Cs2 Na1 P1 in P63/mmc, #194 by GGA-PBEsol => formation energy -0.3 eV per atom
monocalcium aluminate in P21/m, #11, uniaxial strain ∥ [100]: +2.4%, transverse dimensions constant by GGA-PBEsol => calculated band gap 5.0 eV
As2 Br2 S1 Se1 in Pm, #6 by PET-OMat-S+D3(BJ) (machine-learned potential) => volume 26 Å³ per atom
hafnium disulfide in Pnma, #62 by HSE (remark: without LO-TO splitting) => highest zone-center phonon 373 cm⁻¹; vs observed: HfS2 (1T, P-3m1): highest zone-centre phonon 337.4 cm⁻¹ (single crystal, 300 K, Raman scattering)
Hf1 Se4 Sn1 in Cmmm, #65 by r2SCAN+rVV10 => density of states within about 0.2 eV of the Fermi level 0.139 states/eV per atom
ordered AlP0.25As0.75 in Pmm2, #25 by SOGGA11-X => calculated smallest direct gap 3.909 eV
Hf1 Sn1 Ti2 in Pmmm, #47 by GAM => volume 19 Å³ per atom
Ca1 Pd7 in Fm-3m, #225 by r²SCAN => density of states within about 0.2 eV of the Fermi level 1.283 states/eV per atom
Nb1 W2 in Cmmm, #65 by HSE => density of states within about 0.2 eV of the Fermi level 0.364 states/eV per atom
Cu2 Hg1 Pb1 Te4 in I-42m, #121 by HSE => density of states within about 0.4 eV of the Fermi level 0.122 states/eV per atom
Cl6 In1 Se1 Tl1 in I-4, #82, lattice parameters set to TlInSeBr6 values by G0W0+BSE => binding energy of the lowest direct exciton 1.039 eV, energy of the lowest bright exciton 4.043 eV, refractive index at 589 nm with excitons 2.071
Au2AgCoIn2 in P-4m2 by PET-OMat-S (machine-learned potential) (remark: not the ground state) => volume 21 Å³ per atom